{"compound": "t-ZrO2", "system": "under biaxial strain of -1% in the (100) plane", "method": "DD-r2SCANH", "calculated band gap [eV]": 6.15, "measured": "unstrained ZrO2 (tetragonal, P42/nmc): band gap = 5.8 eV"}
{"compound": "SnBr2I2", "space_group": "C2/c", "system": "at 3 GPa", "method": "revPBE0", "calculated band gap [eV]": 3.41}
{"compound": "Ga2CdS4", "space_group": "I-4", "system": "using the ZnGa2S4 cell parameters", "method": "PBEsol", "calculated band gap [eV]": 2.18, "measured": "unstrained Ga2CdS4 (I-4): band gap = 3.44 eV"}
{"compound": "Cu5Sr", "space_group": "F-43m", "system": "using the SrAu5 cell parameters", "method": "r²SCAN", "calculated band gap [eV]": 0.00}
{"compound": "Au3Rb2KCs3Cl3", "space_group": "Cm", "method": "HSE06", "calculated band gap [eV]": 3.35}
{"compound": "ZnPb4TeSe4", "space_group": "I4/m", "method": "HSE06", "calculated band gap [eV]": 0.72}
{"compound": "Ti2SiAsTe2", "space_group": "P-4m2", "method": "SCAN+rVV10", "calculated band gap [eV]": 0.00}
{"compound": "Al3Ir2Rh", "space_group": "P4/mmm", "system": "using the RhNi2Al3 cell parameters", "method": "r²SCAN", "calculated band gap [eV]": 0.00}
{"compound": "IrPtSi", "space_group": "P4/nmm", "method": "HSE06", "calculated band gap [eV]": 0.00}
{"compound": "Pb6SiO8", "space_group": "F-43m", "method": "sX-LDA", "calculated band gap [eV]": 2.73}
{"compound": "Ga5Al3N7As", "space_group": "P3m1", "method": "HISS+SOC", "calculated band gap [eV]": 0.00}
{"compound": "Hg2SrAs2", "space_group": "R-3m", "method": "r²SCAN", "calculated band gap [eV]": 0.00}
{"compound": "Zr3MoAu2", "space_group": "P4/mmm", "system": "on the lattice of Zr3MoRh2", "method": "mBEEF", "calculated band gap [eV]": 0.00}
{"compound": "Rh2Ti", "space_group": "Cmmm", "method": "r2SCAN+SOC", "calculated band gap [eV]": 0.00}
{"compound": "Cd2InPN4", "space_group": "Pmn21", "system": "on the lattice of Mg2InPN4", "method": "r²SCAN", "calculated band gap [eV]": 1.16}
{"compound": "MoZrGe4", "space_group": "Cmmm", "system": "using the WMoGe4 cell parameters", "method": "r²SCAN", "calculated band gap [eV]": 0.00}
{"compound": "Cu2Sb-type AlMnGe", "space_group": "P4/nmm", "system": "uniaxial strain ∥ [001]: +1%", "method": "PBEsol+DMFT", "calculated band gap [eV]": 0.00, "measured": "unstrained AlMnGe (P4/nmm): band gap = 0 eV (metallic, no gap)"}
{"compound": "GeSi7", "space_group": "P-4m2", "system": "-4.5% uniaxial strain along [001]", "method": "PBEsol", "calculated band gap [eV]": 0.00}
{"compound": "Ba2Ag2SeTeF2", "space_group": "P4mm", "system": "+1.5% biaxial strain in the (100) plane", "method": "DD-RSH-CAM", "calculated band gap [eV]": 2.71}
{"compound": "antiperovskite Sr3NSb", "space_group": "Pm-3m", "method": "HSE06", "calculated band gap [eV]": 0.95, "measured": "band gap = 1.15 eV (powder, diffuse reflectance)"}
{"compound": "Na3H2F", "space_group": "I4/mmm", "method": "HSE06", "calculated band gap [eV]": 5.07}
{"compound": "Ni3Pt2", "space_group": "R-3m", "method": "HISS", "calculated band gap [eV]": 0.00}
{"compound": "CuHfSc2", "space_group": "P4/mmm", "system": "uniaxial strain ∥ [001]: -1%", "method": "HSE06", "calculated band gap [eV]": 0.00}
{"compound": "SnInAg2Ba", "space_group": "I-4m2", "method": "optB86b-vdW", "calculated band gap [eV]": 0.00}